DFT (PBEsol) predicts that ordered Sn<sub>0.75</sub>Si<sub>0.25</sub>O<sub>2</sub> in R-3 (biaxial ε<sub>∥</sub> = +1%, (0001) plane) has a computed E<sub>g</sub> (direct) of 1.222 eV. r2SCAN meta-GGA gives the Mg-Pd-Zn compound Mg<sub>2</sub>PdZn in P4/mmm (uniaxially strained by -3% along [110]) a density of states N(E) averaged over approximately E<sub>F</sub> ± 0.2 eV of 0.305 states/eV per atom. LAK predicts that cadmium cobalt oxide (CdCoO<sub>3</sub>) in Pm-3m (remark: doubtful: it includes the strain energy of another functional's geometry) has a relative energy E<sub>rel</sub> (reference: P4/mmm structure) of 13.89 meV per atom. PET-MAD-S 1.6 (machine-learned potential) predicts that Cd<sub>6</sub>S<sub>3</sub>Se<sub>2</sub>Te in P4/mmm has a ΔE<sub>f</sub> of -0.62 eV atom⁻¹. revTPSS gives cobalt nickel silicide (CoNi<sub>3</sub>Si<sub>8</sub>) in Pmmm (biaxial ε<sub>∥</sub> = +1.5%, (001) plane) a density of states N(E) averaged over approximately E<sub>F</sub> ± 0.4 eV of 0.206 states/eV per atom. PBE+U gives EuNdC12 in Fm-3m (remark: 4f levels left out) a computed band gap on the k-point mesh, which may exceed the true gap (0 if below 0.1 eV) of 0.00 eV. DFT (PBE) predicts that InGaNAs in I2<sub>1</sub>2<sub>1</sub>2<sub>1</sub> has an average volume per atom of 19.4 Å³/atom. DFT-LDA gives GeSSe in P3m1 a ΔE<sub>f</sub> of -0.23 eV atom⁻¹. DFT (PBE) gives vanadium silver boride (V<sub>2</sub>AgB<sub>2</sub>) in Cmcm a net magnetic moment μ of 0.00 Bohr magnetons per atom. rev-vdW-DF2 gives W<sub>3</sub>VS<sub>7</sub>Se in P3m1 an average volume per atom of 18.1 Å³/atom. rev-vdW-DF2 gives rock salt cesium fluoride in Fm-3m (biaxial ε<sub>∥</sub> = +4.5%, (001) plane) a computed band gap E<sub>g</sub> of 4.83 eV. In the lab, unstrained CsF (rocksalt, Fm-3m) shows a band gap of 9.9 eV. SCAN gives a 2D form of ordered W<sub>0.5</sub>Mo<sub>0.5</sub>Se<sub>2</sub> an ionization energy of 5.37 eV. EAM (force field) predicts that the Fe-Co-Ni compound Fe<sub>3</sub>Co<sub>2</sub>Ni in P-3m1 has an isotropic shear modulus μ (Hill approximation) of 59.32 GPa, a Hill Young's modulus E<sub>H</sub> of 159.2 GPa, a C<sub>11</sub> of 294.2 GPa, a C<sub>12</sub> of 120.9 GPa, a C<sub>13</sub> of 86.90 GPa and a C<sub>33</sub> of 330.0 GPa. DFT (PBE) predicts that the Ti-Mo-Al compound Ti<sub>3</sub>MoAl<sub>8</sub> in Imm2 (remark: doubtful: it includes the strain energy of another functional's geometry) has a ΔE<sub>f</sub> of -0.37 eV atom⁻¹. DFT (PBE) predicts that the Ca-Lu-Zr-Cu compound CaLu<sub>2</sub>ZrCu<sub>4</sub> in R-3m (uniaxially strained by +1.5% along [0001]) has a density of states N(E) averaged over approximately E<sub>F</sub> ± 0.2 eV of 0.758 states/eV per atom, a total energy per atom referenced to zero strain of 0.742 meV per atom and a uniaxial tensile stress (negative in compression) of 0.967 GPa. PBE+D3(BJ) gives InAlAsBi in Pmm2 a bulk elastic modulus of 49 GPa. DFT (PBE) gives In<sub>2</sub>Al<sub>2</sub>As<sub>3</sub>P in Amm2 a total-energy difference E − E(ordered Fmm2) of 3.112 meV per atom. GFN1-xTB (tight binding) predicts that Ga<sub>3</sub>P<sub>2</sub>As in P3m1 has an isotropic shear modulus μ (Hill approximation) of 35.35 GPa, a Hill Young's modulus E<sub>H</sub> of 89.77 GPa, a C<sub>11</sub> of 117.8 GPa, a C<sub>12</sub> of 42.70 GPa, a C<sub>13</sub> of 34.86 GPa and a C<sub>33</sub> of 124.4 GPa. PET-OMat-S (machine-learned potential) gives Al3BP3Sb in P3m1 an isotropic shear modulus μ (Hill approximation) of 34.85 GPa, a Hill Young's modulus E<sub>H</sub> of 90.63 GPa, a C<sub>11</sub> of 109.3 GPa, a C<sub>12</sub> of 48.13 GPa, a C<sub>13</sub> of 49.74 GPa and a C<sub>33</sub> of 185.9 GPa. PET-OMat-S (machine-learned potential) gives CoSbS2Te2 in P-6m2 (remark: without LO-TO splitting) a highest Γ-point phonon frequency of 381 cm^-1. r2SCAN meta-GGA gives Sr2BiNbO6 in Amm2 a direction-averaged hole mass m<sub>h</sub> (harmonic mean) of 1.528 m0. DFT (PBE) gives zinc blende aluminum arsenide (biaxial ε<sub>∥</sub> = +0.75%, (001) plane) an average volume per atom of 23.7 Å³/atom. Measurements on unstrained AlAs (F-43m) find a volume of 22.67 Å³/atom (diffraction). DFT (PBE) gives GeBi<sub>2</sub>Te<sub>4</sub> in I-4m2 a lowest optical phonon frequency at Γ (imaginary shown as negative) of -95.67 cm^-1. DFT (PBEsol) predicts that Te<sub>8</sub>O in C2 has a ⟨d<sub>NN</sub>⟩ (O site, 2-fold coordination) of 2.058 Å. DFT (PBEsol) predicts that ordered Cd<sub>0.5</sub>Hg<sub>0.5</sub>Te in R3m (uniaxially strained by +1.5% along [0001]) has an avg. transverse strain ε<sub>T</sub> of -0.425 %. SevenNet-l3i5 (machine-learned potential) gives VTiO4 in Cmmm an average volume per atom of 10.5 Å³/atom. DFT (PBE) predicts that tin silicide (SnSi<sub>2</sub>) in I-4m2 has a computed band gap E<sub>g</sub> of 0.31 eV. DFT (PBEsol) predicts that Pb<sub>3</sub>GeSe<sub>4</sub> in P4/mmm has an average volume per atom of 26.8 Å³/atom. DFT (PBEsol) predicts that silver lead oxide (Ag<sub>5</sub>Pb<sub>2</sub>O<sub>6</sub>) in P-31m has a density of states N(E) averaged over approximately E<sub>F</sub> ± 0.4 eV of 0.110 states/eV per atom. DFT (PBEsol) predicts that Sc<sub>2</sub>TiN<sub>2</sub>O<sub>2</sub> in P-6m2 has an electron effective mass m* of 0.73 m0. PET-OMat-S (machine-learned potential) predicts that marcasite-type ruthenium diantimonide in Pnnm (biaxial ε<sub>∥</sub> = -0.75%, (100) plane) has an average volume per atom of 21.6 Å³/atom. Experiment gives unstrained RuSb2 (Pnnm) a volume of 21.05 Å³/atom (diffraction). DFT (PBE) predicts that Pd<sub>3</sub>NiGe<sub>2</sub>Si<sub>2</sub> in Pm (biaxial ε<sub>∥</sub> = +1%, (001) plane) has an average volume per atom of 15.5 Å³/atom.